First-principles data

MnInGaAlO6 [P1] by r2SCAN meta-GGA => average volume per atom 11.3 Å³ per atom
Ag2MgO2 [P-3m1, trigonal] by r2SCAN meta-GGA => average volume per atom 12.1 Å³ per atom
CoRu7 [P-6m2, hexagonal] by r2SCAN meta-GGA => average volume per atom 13.2 Å³ per atom
La3Sn [Pnma, orthorhombic], NSP calculation by r2SCAN meta-GGA => average volume per atom 35.6 Å³ per atom; vs lab value: La3Sn (Pm-3m): volume = 33.65 Å³/atom (diffraction)
AlGe3N5 [P63/mmc] by r2SCAN meta-GGA => average volume per atom 12.2 Å³ per atom
Ta2NbCoP2S2 [R3m] by DFT (PBEsol) => average volume per atom 15.3 Å³ per atom
SeYZr2 [P4/nmm, tetragonal] by r2SCAN meta-GGA => average volume per atom 24.2 Å³ per atom
B8Ni [R-3m, rhombohedral] by r2SCAN meta-GGA => average volume per atom 6.9 Å³ per atom
CoO4S [Pnma, orthorhombic] by r²SCANh => average volume per atom 11.3 Å³ per atom; vs lab value: volume = 11.45 Å³/atom (diffraction)
Ti6Fe7Zn5 [P-3m1] by r2SCAN meta-GGA => average volume per atom 13.9 Å³ per atom
Au3P3Ru [P-31m, trigonal] by r²SCAN+rVV10 => average volume per atom 16.1 Å³ per atom
ThRe3O3 [Cmme] by r2SCAN meta-GGA => average volume per atom 13.9 Å³ per atom